PET-OMAD-S+D3(BJ) (machine-learned potential) run on Bi4CaSrO8 [Cm, No. 8], -1.2% isotropic strain within the (100) plane finished: min. optical phonon freq. at Γ (imag. as negative) = 36.98 cm⁻¹
GGA-PBEsol run on CoNiMn2 [P4/mmm] finished: volume = 11.5 A^3/atom
r²SCAN run on TaAgCs2Se4 [Fddd, No. 70] finished: volume = 36.3 A^3/atom
PBEsol+DMFT run on Ti2Si [P4/nmm, No. 129] finished: calculated band gap Eg = 0.00 eV
GGA-PBEsol run on InY2Ge [Amm2, No. 38] finished: room-temperature resistivity = 36.0 μΩ-cm
SevenNet-l3i5+D3(BJ) (machine-learned potential) run on LiRuF6 [P312] finished: min. optical phonon freq. at Γ (imag. as negative) = 111.5 cm⁻¹
GGA-PBEsol run on LiO [P-62m, No. 189], P = 9 GPa (remark: without LO-TO splitting) finished: top zone-centre optical mode = 950 cm⁻¹ [measured: LiO (P63/mmc) at ambient pressure: highest zone-centre phonon 790 cm⁻¹ (powder, Raman)]
r²SCAN run on CTi2 [P-3m1] finished: volume = 13.3 A^3/atom
PET-MAD-S 1.6 (machine-learned potential) run on Ca4Sr2TeSeS4 [C2, No. 5] finished: Voigt–Reuss–Hill shear modulus = 33.76 GPa, E_VRH = 83.01 GPa, highest Gamma-point phonon wavenumber of the calculated cell = 246.7 cm⁻¹, energy relative to the composition-weighted average of Sr2Ca4TeSe5 and Sr2Ca4TeS5 in their C2 forms = 3.616 meV/atom, Poisson's ratio (Voigt–Reuss–Hill average) = 0.229, polycrystalline P-wave velocity = 5.252 km/s
r²SCAN run on CdAg2GeTe2Se2 [C2, No. 5], -1.5% isotropic strain within the (100) plane finished: strain energy per atom = 1.791 meV/atom, average in-plane stress (σxx + σyy)/2 (tensile > 0) = -0.665 GPa
HSE06 run on Pt2MoW [I4/mmm, No. 139] (remark: doubtful: it includes the strain energy of another functional's geometry) finished: energy relative to the Pmm2 phase = 89.18 meV/atom
DD-RSH-CAM+SOC run on CdRb2F2Cl2 [I4/mmm, No. 139], P = 4.5 GPa finished: calculated band gap Eg = 8.14 eV